First-principles data

Al2InP2Sb [#119] (under 2 GPa pressure) was studied in hybrid DFT (HSE06), where its theoretical electronic band gap equals 1.62 eV. Within HISS, C3GeSi6 [R3m] is found to have a theoretical electronic band gap of 0.00 eV. Within DFT (LDA), cotunnite-type CaF2 is found to have a theoretical electronic band gap of 7.97 eV. Experimentally, CaF2 (Fm-3m) has a band gap of 12.0 eV. AlZnLu [#74] was studied in DFT (LDA), where its theoretical electronic band gap equals 0.00 eV. Within HSE06+D3(BJ), PtTaSe3Te [#8] (under biaxial strain of -3.6% in the (100) plane, other dimensions fixed) is found to have a theoretical electronic band gap of 0.00 eV. Co3Cd2B2 [Cmmm] was studied in HSEsol, where its theoretical electronic band gap equals 0.00 eV. Within r2SCAN+D3(BJ)-ATM, GaIn3P4 [#38] is found to have a theoretical electronic band gap of 1.02 eV. When In0.75Ga0.25P (P63mc) is measured, the band gap is 1.6 eV (nanostructure, 10 K, photoluminescence assigned to band-to-band emission). HfTi2O6 [C2] was studied in hybrid DFT (HSE06), where its theoretical electronic band gap equals 4.21 eV. Within DFT (LDA), In2Ni3Ti [#123] is found to have a theoretical electronic band gap of 0.00 eV. Ga5N3As2 [#160] (under biaxial strain of +2% in the (10-10) plane, other dimensions fixed) was studied in DFT (LDA), where its theoretical electronic band gap equals 0.00 eV. NaPdO6Br [P312] was studied in GW (G0W0@HSE06), where its theoretical electronic band gap equals 3.97 eV. MgSrS2O8 [#148] was studied in evGW0@r2SCAN, where its theoretical electronic band gap equals 9.75 eV.